Calculations on 2H-WSe2 (P63/mmc) (at 4 GPa) with HSE06@PBE yield a calculated Eg of 1.14 eV. As measured, WSe2 (2H, P63/mmc) at ambient pressure has a band gap of 1.3 eV (time-resolved ARPES). With B3LYP, we obtain for wurtzite cadmium(II) sulfide a calculated Eg of 2.40 eV. As measured, it has a band gap of 2.4 eV (bulk). Calculations on tetragonal LaBiAl2O6 (I-42m) with DFT (PBEsol) yield a calculated Eg of 2.52 eV. Calculations on rhombohedral ordered Cd0.5Hg0.5S (R3m) with HSE06+D3(BJ) yield a calculated Eg of 1.18 eV. With GFN1-xTB (tight binding), we obtain for orthorhombic TiMo2ReS8 (Pmm2) a calculated Eg of 0.00 eV. Calculations on tetragonal SnZnO2 (P4mm) with HSE06@PBE yield a calculated Eg of 2.23 eV. Calculations on tetragonal CdSnO2 (P4mm) (lattice parameters set to MgSnO2 values) with PBE+D3(BJ) yield a calculated Eg of 0.42 eV. Calculations on orthorhombic silicon dioxide (SiO2) (Ama2) with PBEsol+D3(BJ) yield a calculated Eg of 5.82 eV. Measurements on SiO2 (α-quartz, P3121) find a band gap of 8.9 eV. With DFT (PBEsol), we obtain for hexagonal NaCuAs (P63/mmc) a calculated Eg of 0.00 eV. With HSEsol, we obtain for orthorhombic Ga2AlP2Sb (Imm2) a calculated Eg of 1.39 eV. With DFT (PBE), we obtain for orthorhombic Pt5Co3Al8 (Pmmm) a calculated Eg of 0.00 eV. Calculations on ScNbSe3 (R-3) with DFT (PBE) yield a calculated Eg of 0.00 eV. With DFT (PBEsol), we obtain for L21 TiCo2Sn (-1% [110] uniaxial strain) a calculated Eg of 0.00 eV. Calculations on rhombohedral ordered Hf0.2Zr0.8O2 (R-3m) with DFT (PBE) yield a calculated Eg of 3.34 eV. Calculations on CsPbCl2Br perovskite (P4/mmm) with DFT (PBE) yield a calculated Eg of 1.89 eV. When CsPbCl2Br (alloy, Pnma) is measured, the band gap is 2.88 eV. With LAK, we obtain for K2TaNbO6 (R3m) a calculated Eg of 2.82 eV. Experimentally, KTa0.5Nb0.5O3 (alloy) has a band gap of 3.6 eV. With DFT (PBEsol), we obtain for Ta2NbC3 (P-6) (on the lattice of Ta2NbN3) a calculated Eg of 0.00 eV. With MS2, we obtain for trigonal GaAl2As3 (P3m1) (+0.8% [1-100] uniaxial strain) a calculated Eg of 1.50 eV. With DFT (PBE), we obtain for tetragonal ordered Sn0.5Si0.5O2 (I41md) a calculated Eg of 2.17 eV. With hybrid DFT (HSE06), we obtain for rutile (titania) a calculated Eg of 3.39 eV. In experiments on it, the band gap is 3.0 eV (rutile). Calculations on cubic Ca6ZrO8 (Fm-3m) with DFT (r2SCAN) yield a calculated Eg of 4.66 eV. Calculations on orthorhombic GeSi2O6 (C222) ((001) biaxial strain, ε = +1.5%) with DFT (PBE) yield a calculated Eg of 4.51 eV. Calculations on monoclinic hafnium dioxide with HSE06+D3(BJ)-ATM yield a calculated Eg of 5.63 eV. In the lab, it shows a band gap of 6.0 eV (monoclinic, approximate). Calculations on trigonal GaAl2P3 (P3m1) (lattice parameters set to GaAl2As3 values) with r2SCANh yield a calculated Eg of 2.22 eV. With DFT-LDA, we obtain for trigonal ordered W0.5Mo0.5S1.5Se0.5 (P3m1) a calculated Eg of 0.71 eV. Calculations on a 2D form of ordered InTe0.5Se0.5 (+2.25% in-plane biaxial strain) with HSEsol (remark: doubtful: the step to a band edge, which was taken from another method's bands, may not hold here) yield a calculated Eg of 1.56 eV. Calculations on tetragonal HfNbO4 (P-4m2) ((001) biaxial strain, ε = -2%) with DFT (PBE) yield a calculated Eg of 0.00 eV. Calculations on ilmenite-type lithium metatantalate (R-3) with mBJ yield a calculated Eg of 5.77 eV. Experiment gives LiTaO3 (R3c) a band gap of 4.7 eV. Calculations on rhombohedral ordered PbTe0.5S0.5 (R-3m) with hybrid DFT (HSE06) yield a calculated Eg of 0.89 eV. With DFT (PBE), we obtain for monoclinic ordered Sn0.75Si0.25O2 (C2/m) ((001) biaxial strain, ε = +1%) a calculated Eg of 1.32 eV. Calculations on a 2D form of ordered W0.5Mo0.5S2 (-1% in-plane biaxial strain) with GFN1-xTB (tight binding) yield a calculated Eg of 1.90 eV. Calculations on orthorhombic zirconium oxide (ZrO2) (Pnma) (lattice parameters set to TiO2 values) with B3LYP yield a calculated Eg of 6.49 eV. In experiments on unstrained ZrO2 (P21/c), the band gap is 5.5 eV.